With PBEsol, we obtain for tetragonal zirconium oxide (P = 4 GPa) an atomic volume of 10.9 A^3/atom. In experiments on ZrO2 (P42/nmc) at ambient pressure, the volume is 11.13 Å³/atom (diffraction). Calculations on Cu2ZnHfS4 in I-4 (+2% uniaxial strain along [110]) with PBE yield a calculated minimum vertical band gap of 1.624 eV. With MACE-MPA-0 (machine-learned potential), we obtain for VAlO3 in R32 a bulk modulus B$_{0}$ of 210 GPa. With r²SCAN, we obtain for ZrTa2Nb3N6 in C2/m a calculated band-gap energy of 0.00 eV. Calculations on hexagonal tungsten monocarbide in #187 with r²SCAN yield a density of electronic states g(E) within roughly 0.2 eV on either side of the Fermi level of 0.129 states/eV per atom. Calculations on CdGa$_{2}$SnO$_{6}$ in #164 (biaxially strained by -1% in the (0001) plane) with PBE+D3(BJ) yield a strain energy of 1.441 meV atom⁻¹ and an average of the two in-plane principal stresses (tension taken as positive) of -1.932 GPa. With PBE, we obtain for Cd$_{3}$In$_{2}$SiO$_{8}$ in #8 (biaxially strained by -2% in the (100) plane) (remark: doubtful) a harmonic mean of the directional hole effective masses of 3.518 m_0. With PBEsol, we obtain for Cd3ZnS2Se2 in Cmm2 a lowest q = 0 optical phonon frequency ν$_{opt}$ (minus sign if imaginary) of 45.53 cm^-1.